At the PET-OMAD-S (machine-learned potential) level, orthorhombic lithium bisulfide (Ama2) (remark: without LO-TO splitting) shows a highest-frequency Γ mode without LO–TO splitting of 2506 cm-1. According to r2SCAN, tetragonal Mg<sub>2</sub>HgZnSe<sub>4</sub> (P-4m2) (remark: without LO-TO splitting) has a highest-frequency Γ mode without LO–TO splitting of 328 cm-1. Experiment gives BN (hexagonal, AA' stacking, P63/mmc) a highest zone-centre phonon of 1366 cm⁻¹ (Raman spectroscopy). According to r2SCAN, rhombohedral boron nitride (R3m) (remark: without LO-TO splitting) has a highest-frequency Γ mode without LO–TO splitting of 1277 cm-1. According to PET-OMAD-S (machine-learned potential), cubic Cu<sub>3</sub>In (Pm-3m) (remark: without LO-TO splitting) has a highest-frequency Γ mode without LO–TO splitting of 200 cm-1. According to PET-MAD-S 1.6 (machine-learned potential), Cd3HgSTe3 (P3m1) (-1% uniaxial strain along [11-20]) (remark: without LO-TO splitting) has a highest-frequency Γ mode without LO–TO splitting of 262 cm-1. According to PBEsol, tetragonal CaAlSi (P4/nmm) (remark: without LO-TO splitting) has a highest-frequency Γ mode without LO–TO splitting of 336 cm-1. At the rVV10 level, hexagonal germanium disulphide (P6<sub>3</sub>mc) (on the lattice of TiS2) (remark: without LO-TO splitting) shows a highest-frequency Γ mode without LO–TO splitting of 388 cm-1. In the lab, unstrained MgWO4 (P2/c) shows a highest zone-centre phonon of 917 cm⁻¹ (Raman spectroscopy). According to r2SCAN, wolframite-type magnesium wolframate (+2.25% shear strain between [100] and [010]) (remark: without LO-TO splitting) has a highest-frequency Γ mode without LO–TO splitting of 922 cm-1.